Calculated properties

monoclinic SnGeS3 in P21/c by r2SCAN0 -> cell parameter a 7.576 angstrom, cell length b 10.936 angstrom, c-axis lattice parameter 6.810 angstrom, unit cell parameter beta 106.44 deg [measured: b = 10.22, c = 6.873 Å (on the paper's own axes)]
Fe2VSn in Fm-3m by PBEsol -> cell parameter a 5.926 angstrom [measured: a = 5.959 Å (diffraction)]
Ba2YCu4O8 in Cmmm by PBE+D3 -> spin magnetic moment of Cu 0.00 μB
tetragonal Hf-Au compound HfAu in P4/nmm by r²SCAN -> volume 19 Å³ per atom
cubic Laves phase Al2Lu by AM05 -> cell parameter a 7.681 angstrom [measured: a = 7.742 Å (powder XRD)]
trirutile-type Ta2MgO6 by r2SCAN+rVV10 -> theoretical lowest direct bandgap 3.46 eV [measured: optical gap = 4.28 eV (at an unstated temperature, from the absorption edge in transmission, on a single crystal)]
monoclinic EuK2SiSe5 in P21/c by r2SCANh -> theoretical lowest direct bandgap 1.48 eV [measured: band gap = 2.0 eV (monoclinic)]
scheelite YLiF4 by B3LYP (remark: the highest polar mode's) -> TO phonon wavenumber at the Brillouin zone centre 419 cm⁻¹
Heusler AlHfPd2 by r2SCAN+rVV10 -> cell parameter a 6.366 angstrom [measured: a = 6.367 Å (295 K, powder X-ray diffraction)]
cubic FeAl2O4 (iron aluminum oxide) in Fd-3m by r2SCAN+D3 (remark: D3 may have made this false) -> theoretical lowest direct bandgap 0.77 eV
rhombohedral CsIO3 in R3m by r2SCAN0 -> theoretical lowest direct bandgap 5.45 eV [measured: band gap = 4.2 eV (powder)]
orthorhombic AlOCl in Pmmn by r²SCAN -> ΔHf -2.6 eV atom⁻¹ [measured: formation enthalpy = -794.8 kJ/mol (powder, 298 K, solution calorimetry)]